First-principles data

SrCa2Al, (110) film, about 8 Å thick (on the ordered crystal's own axes), with Y for the outermost Ca
functional: rMS-RPBEl
calculated VBM–CBM gap: 0.0 eV

Sc2S3 (C2/c, no. 15), (010)-oriented surface, 10.8 Å film
functional: r²SCAN+D3(BJ)
calculated VBM–CBM gap: 2.0 eV
lab value: bulk Sc2S3 (Fddd): band gap 2.53 eV (powder, diffuse reflection spectroscopy)

Y2Pt6Si (C2/m, no. 12), (001)-oriented surface, 11.7 Å film
functional: vdW-DF3-opt1
calculated VBM–CBM gap: 0.0 eV

MoPd2Au2 (P-3m1), (10-10) surface, 9.7 Å film
functional: PBEsol
calculated VBM–CBM gap: 0.0 eV

Ti2CoIn (C2/m), (100) surface, 12.3 Å film
functional: HSEsol
calculated VBM–CBM gap: 0.0 eV

La3IrSn3Ge2 (P-62m)
functional: BLYP
calculated VBM–CBM gap: 0.0 eV

Sc6O5 (C2/m, no. 12), (010)-oriented surface, 4.7 Å film
functional: r²SCAN
calculated VBM–CBM gap: 0.0 eV

Mg2SnGe2O8 (C2/m, no. 12)
functional: AK13
calculated VBM–CBM gap: 4.3 eV

Sr2ZnPAs (Cmc21, no. 36), (100)-oriented surface, 6.3 Å film
functional: HISS
calculated VBM–CBM gap: 0.9 eV

cubic Rb3Bi, (110)-oriented surface, 15.8 Å film
functional: AM05
calculated VBM–CBM gap: 0.0 eV

Ti4Ir2Co (R-3m, no. 166)
functional: HISS
calculated VBM–CBM gap: 0.0 eV

Fe5Co4Ge (C2/m, no. 12), (100)-oriented surface, 23.0 Å film
functional: PBEsol
calculated VBM–CBM gap: 0.0 eV